Calculations on LaAgOSe(100) surface in #129 (film thickness 10.2 Å) with r2SCAN yield an EA of 2.60 eV. With r2SCAN+SOC, we obtain for the (11-20) surface of HfNbCN in P3m1 (4.7 Å film) (remark: doubtful: it includes the strain energy of another functional's geometry) a surface energy γ of 3.04 J/m². Calculations on the (001) surface of Ca4Ir in I41/amd (8.1 Å film) with vdW-DF yield an electron work function of 1.64 eV. With HSE06, we obtain for MnO in #131 a magnetization M of 2.47 μ_B/atom. With DD-r2SCANH, we obtain for Y replacing Sc (site 1 of 2) in Sc2Se3 in #15 (1 out of 12) a calculated maximum gap around the Fermi energy of 1.589 eV and a calculated energy separation between the highest filled and lowest empty states of 1.589 eV. Experimentally, undoped Sc2Se3 (Fddd) has a band gap of 2.13 eV. With PBEsol, we obtain for Pd2AgSn4 in #12 an electronic density of states near the Fermi level (within about 0.4 eV) of 0.379 states/eV per atom. Calculations on Zn replacing Bi in tetragonal scheelite BiVO4 in #88 (1 out of 4) with HSE06 yield a calculated maximum gap around the Fermi energy of 2.934 eV and a calculated energy separation between the highest filled and lowest empty states of 0.000 eV. Calculations on a neutral missing Al atom (site 2 of 2) in Sr3Al2Hf3O12 in #146 (40 atoms/cell) with PBEsol yield a total spin magnetic moment of the cell of 3 μB and a maximum atom-resolved spin moment of 0.471 μB. Calculations on a neutral missing Pd atom in Ba8Pd3P in #166 (supercell size: 24 atoms, reference: pure elements) with MACE-MPA-0 (machine-learned potential) yield a defect formation energy of 1.22 eV. Calculations on MgSc2B6 in #191 with HSE06 yield a calculated band gap of 0.00 eV. With LDA, we obtain for Al replacing Sn in SnGe6Se3Te4 in #8 (1 out of 4) (remark: doubtful: it includes the strain energy of another functional's geometry) a substitution energy of 0.18 eV. With PBEsol, we obtain for W3Mo in #225 (remark: doubtful) an electronic density of states near the Fermi level (within about 0.4 eV) of 0.566 states/eV per atom. Calculations on NaLiMg4In2Se8 in Pm with HSE06 (remark: doubtful: it includes the strain energy of another functional's geometry) yield an energy of mixing ΔE_mix (reference states: NaMg2InSe4 and LiMg2InSe4, both in space group Ama2) of 4.279 meV/atom. With HSE06+D3(BJ), we obtain for a 2D slab of HfZr2S3Se3 in #8 (2-layer stack) a calculated band gap of 1.39 eV. Calculations on the (010) surface of LaScNiS3 in P21/m (3.7 Å film) with PBEsol yield a surface energy γ of 0.86 J/m². With mBEEF, we obtain for Hf4ZrS5Se5 in Cm (remark: doubtful: it includes the strain energy of another functional's geometry) a ΔEf of -1.56 eV per atom. Calculations on P replacing N (next to 3 Sc and 3 Ti) in Sc2Ti2N3 in #2 (1 out of 15) with r2SCAN yield a lattice parameter a of 3.167 Å, a b of 5.347 Å, a cell length c of 5.545 Å, a ⟨dNN⟩ (dopant site, 6-fold coordination) of 2.346 Å and a relative change in volume per atom of 3.394 %. Calculations on Pb replacing Sn in stannite Cu2HgSnSe4 in #121 (1 out of 5) with LDA (remark: doubtful: it includes the strain energy of another functional's geometry) yield a substitution energy of 0.48 eV. With HISS, we obtain for La3Bi7(010) surface in #65 (film thickness 13.1 Å) an electron work function of 3.55 eV. With HSE06+D3(BJ), we obtain for Al replacing Se in 2H β-GaSe (1 out of 16) a calculated energy separation between the highest filled and lowest empty states of 0.000 eV. With MACE-MPA-0 (machine-learned potential), we obtain for TlCl in #225 a cell volume per atom of 35.0 A^3/atom. In experiments on TlCl (Pm-3m), the volume is 29.68 Å³/atom (diffraction). Calculations on ScInS2(11-20) surface in #194 (film thickness 7.3 Å) with HSEsol yield an EA of 2.84 eV. With HSE06, we obtain for AuSb in #166 an electronic density of states near the Fermi level (within about 0.4 eV) of 0.372 states/eV per atom. With PBEsol, we obtain for the (010) surface of CoPdAu2Sn4 in C2/m (4.1 Å film) (remark: doubtful) an electronic density of states near the Fermi level (within about 0.2 eV) of 0.622 states/eV per atom.